Computed values

Formula & Symmetry & System & Theory & Remark & Cell volume per atom [Å³/atom] & lab value \\
\hline
NbAl2 & Fm-3m & - & DFT-PBE & - & 20.3 & - \\
ordered ZnS$_{0.125}$Se$_{0.5}$Te$_{0.375}$ & No. 156 & - & PET-OMat-S (machine-learned potential) & - & 25.4 & - \\
zirconium disulfide & No. 141 & - & PBE+D3(BJ) & - & 22.8 & - \\
nickel & No. 225 & (111) plane strained biaxially by +1.5% & DFT-PBEsol & - & 10.6 & unstrained Ni (Fm-3m): volume = 10.94 Å³/atom (diffraction) \\
rock-salt barium selenide & No. 225 & under an applied pressure of 1 GPa & PET-OMat-S+D3(BJ) (machine-learned potential) & - & 35.2 & BaSe (Fm-3m) at ambient pressure: volume = 35.94 Å³/atom (diffraction) \\
CrFeNi$_{2}$P$_{2}$ & No. 189 & - & PET-OMat-S (machine-learned potential) & - & 11.2 & - \\
HfSnPtSe6 & P3m1 & +2% uniaxial strain along [1-100] & DFT (LDA) & - & 22.9 & - \\
SrNaIn$_{2}$ & No. 225 & -2.4% uniaxial deformation along [110] & DFT-r2SCAN & - & 29.5 & - \\
magnesium plumbide & No. 225 & under an applied pressure of 4 GPa & DFT-PBEsol & - & 24.3 & Mg2Pb (Fm-3m) at ambient pressure: volume = 26.62 Å³/atom (diffraction) \\
SnPb$_{2}$Se$_{2}$Te & No. 164 & - & DFT-PBE & - & 31.1 & - \\
HfCo$_{2}$Si$_{2}$ & No. 139 & - & PET-OMat-S (machine-learned potential) & - & 13.4 & - \\
Pt3NiAl4 & R3 & -2.4% biaxial strain in the (0001) plane & DFT-PBEsol & - & 13.6 & - \\
Na2MnCoAs2 & P-4m2 & +1.6% biaxial strain in the (110) plane & DFT-PBEsol & doubtful & 18.1 & - \\
HfMoCl$_{6}$ & No. 149 & under an applied pressure of 3 GPa & PBE+D3(BJ) & - & 20.7 & - \\
BaAlGeH & No. 156 & - & RPBE & - & 22.6 & volume = 21.32 Å³/atom (300 K, diffraction) \\
TiTa2NbN4 & R3m & at 8 GPa & DFT-r2SCAN & - & 10.1 & - \\
ordered Ba$_{0.5}$Sr$_{0.5}$ZrO$_{3}$ & No. 123 & (001) plane strained biaxially by +2.4% & DFT-PBEsol & - & 15.0 & - \\
ordered Zr$_{0.5}$Ti$_{0.5}$O$_{2}$ & No. 119 & +1.2% uniaxial deformation along [110] & DFT-PBEsol & - & 12.7 & - \\
Cu$_{4}$Ti$_{3}$Al & No. 229 & - & DFT-PBEsol & - & 13.7 & - \\
GaAlBN3 & Cm & at 16 GPa & r2SCAN+D3(BJ) & - & 8.6 & - \\
LaRu$_{3}$Si$_{2}$ & No. 191 & - & DFT-PBE & - & 17.0 & LaRu3Si2 (P63/m): volume = 16.55 Å³/atom (diffraction) \\
AuSn$_{2}$Sb$_{2}$ & No. 164 & under an applied pressure of 2 GPa & DFT-PBE & - & 25.1 & - \\
Be2Ge & Fm-3m & - & DFT-PBEsol & - & 12.6 & - \\
cubic perovskite lead hafnate & - & - & PET-MAD-S 1.6 (machine-learned potential) & - & 14.1 & PbHfO3 (Pbam): volume = 14.12 Å³/atom (diffraction) \\
LaCo$_{2}$In$_{7}$ & No. 139 & - & DFT-PBE & - & 23.0 & - \\
anti-Ruddlesden–Popper Ca4As2O & I4/mmm & - & DFT-PBEsol & - & 22.2 & - \\
PdCd7 & Pmm2 & - & DFT-PBEsol & - & 19.3 & - \\
Rb5AgTe3 & P-62m & at 2 GPa & DFT (LDA) & - & 37.6 & - \\
lithium hexafluoromanganate(IV) & No. 136 & - & DFT-PBEsol & - & 10.2 & Li2MnF6 (P-3m1): volume = 10.44 Å³/atom (diffraction) \\
HfSi$_{5}$N$_{8}$ & No. 82 & - & DFT-PBE & - & 10.7 & - \\
Sc$_{2}$SnHfO$_{6}$ & No. 148 & under an applied pressure of 3 GPa & DFT-r2SCAN & - & 13.7 & - \\
AlGaO$_{3}$ & No. 161 & - & PET-OMat-S (machine-learned potential) & - & 9.4 & - \\